Computed values

When In$_{5}$Ga$_{3}$Se$_{7}$S (space group No. 156) is calculated with LDA, the calculated band gap is 0.39 eV.
We ran LDA on Ga2TeS (space group P4/mmm) (at 2 GPa) and found that its mean atomic volume is 20.3 Å^3/atom.
When AuAl (space group No. 11) (+1.5% strain along [001], no Poisson relaxation) is calculated with PBEsol, the electronic density of states near the Fermi level (within about 0.2 eV) is 0.238 states/eV per atom, the strain energy is 2.444 meV/atom and the uniaxial stress (tension positive) is 2.975 GPa.
We ran PBEsol on tungsten dioxide (WO$_{2}$) (space group No. 141) and found that its electronic density of states near the Fermi level (within about 0.2 eV) is 0.282 states/eV per atom.
We ran r²SCAN on KGdSSe (space group No. 160) and found that its softest optical mode frequency at q = 0 (negative if unstable) is 96.78 cm-1.
When Nb$_{2}$In (space group No. 139) is calculated with r²SCAN, the compression modulus is 141 GPa.
We ran N12-SX on BaMgAg2Nb2O8 (space group P-3) and found that its calculated band gap is 3.88 eV.
We ran HSE12s on silicon disulfide (SiS$_{2}$) (space group No. 194) (remark: doubtful: it includes the strain energy of another functional's geometry) and found that its total-energy difference E − E_P6322 is 362.1 meV/atom.
When ordered Ta$_{0.5}$Nb$_{0.5}$Zn$_{3}$ (space group No. 123) is calculated with LDA, the calculated band gap is 0.00 eV.
We ran GLLB-SC on n-butane (C$_{4}$H$_{10}$) (under 2 GPa) (remark: doubtful) and found that its harmonic mean of the directional hole effective masses is 4.814 m0.
We ran HSE06 on Ag12Al5Ga (space group P-62m) and found that its mean atomic volume is 16.8 Å^3/atom.
When Ca$_{3}$In$_{2}$O$_{5}$Se (space group No. 123) is calculated with r²SCAN (remark: without LO-TO splitting), the ω$_{max}$(Γ) is 699 cm-1.
We ran PBEsol on Ga$_{2}$B$_{6}$N$_{5}$P$_{3}$ (space group No. 156) (lattice fixed to that of Al$_{2}$B$_{6}$N$_{5}$P$_{3}$) and found that its calculated lowest direct bandgap is 0.194 eV.
We ran r²SCAN on Ga$_{3}$Al$_{2}$N$_{2}$Sb$_{3}$ (space group No. 8) and found that its calculated band gap is 0.00 eV.
When Rb$_{3}$Ni$_{2}$F$_{9}$ (space group No. 194) is calculated with PBE+U, the magnetization M is 0.43 μB/atom.
We ran PBEsol on K2TeO4 (space group I4/mmm) (on the lattice of Rb2TeO4) and found that its electron effective mass is 0.60 m0.
We ran SevenNet-l3i5 (machine-learned potential) on CrAu$_{2}$Ni (space group No. 119) and found that its formation energy from the elements is 0.11 eV/atom.
We ran HSEsol on RhCuAl2 (space group P4/mmm) and found that its mean atomic volume is 12.9 Å^3/atom.
When Ba3NiO4 (space group R-3c) (+2% uniaxial strain along [0001]) is calculated with HSE06, the magnetization M is 0.25 μB/atom.
We ran r²SCAN on Nb4Mn4Ru4Al3Ga (space group P-43m) and found that its electronic density of states near the Fermi level (within about 0.4 eV) is 0.603 states/eV per atom, its spin polarization around the Fermi energy is -88.96 % and its largest single-site spin moment (m$_{max}$) is 1.337 μ_B.
We ran SevenNet-0 (machine-learned potential) on MgCu$_{4}$P$_{2}$ (space group No. 166) and found that its elastic stiffness constant C$_{44}$ is 16.68 GPa, its Hill-averaged Poisson ratio is 0.434, its longitudinal sound speed in the polycrystalline material is 4.775 km/s, its isotropic aggregate V$_{S}$ is 1.627 km/s and its Debye temperature from elastic constants is 229.9 K.
When C$_{6}$H$_{8}$N$_{2}$O$_{4}$S (space group No. 11) is calculated with SevenNet-0+D3(BJ) (machine-learned potential) (remark: without LO-TO splitting), the ω$_{max}$(Γ) is 3324 cm-1.
When C$_{14}$H$_{10}$N$_{4}$O$_{4}$ (space group No. 2) (under 1 GPa) is calculated with r2SCAN+D3(BJ), the electron effective mass is 3.16 m0.
We ran r2SCAN+rVV10 on Mo$_{3}$Au (space group No. 223) and found that its electronic density of states near the Fermi level (within about 0.2 eV) is 0.714 states/eV per atom.
When PbTa7O9 (space group P4/mmm) is calculated with HSE06, the softest optical mode frequency at q = 0 (negative if unstable) is -78.80 cm-1.
When Sr$_{2}$Y$_{2}$O$_{2}$S$_{3}$ (space group No. 12) is calculated with EV93 (remark: doubtful), the electron effective mass is 0.81 m0.
We ran SCAN+rVV10 on delafossite InAgO$_{2}$ (+2.25% shear, axes [1$\bar{1}$00] and [11$\bar{2}$0]) (remark: doubtful) and found that its harmonic mean of the directional hole effective masses is 0.959 m0.
When Cs2TeI6 (space group Fm-3m) is calculated with DD-r2SCANH, the calculated lowest direct bandgap is 3.102 eV.
We ran r²SCAN on LiCu$_{3}$ (space group No. 221) and found that its crystal density is 7.117 g/cm³, its average nearest-neighbor distance ⟨d$_{NN}$⟩ is 2.535 Å, its lattice parameter a is 3.586 Å and its ⟨d$_{NN}$⟩ (Li site, 12-fold coordination) is 2.535 Å.
We ran r²SCAN on monoclinic zirconia (space group No. 14) (-1.5% [001] uniaxial strain) and found that its largest O–ligand distance in the first coordination shell is 2.247 Å and its mean transverse normal strain is 0.276 %.
When CFN (space group No. 44) is calculated with r2SCAN+D3(BJ), the electron effective mass is 0.77 m0.
When ordered In$_{0.25}$Ga$_{0.75}$N (space group No. 160) is calculated with DD-RSH-CAM, the calculated lowest direct bandgap is 1.801 eV. In the lab, In0.25Ga0.75N (alloy, P63mc) shows a band gap of 2.55 eV (film, 105 nm, 295 K, optical transmission).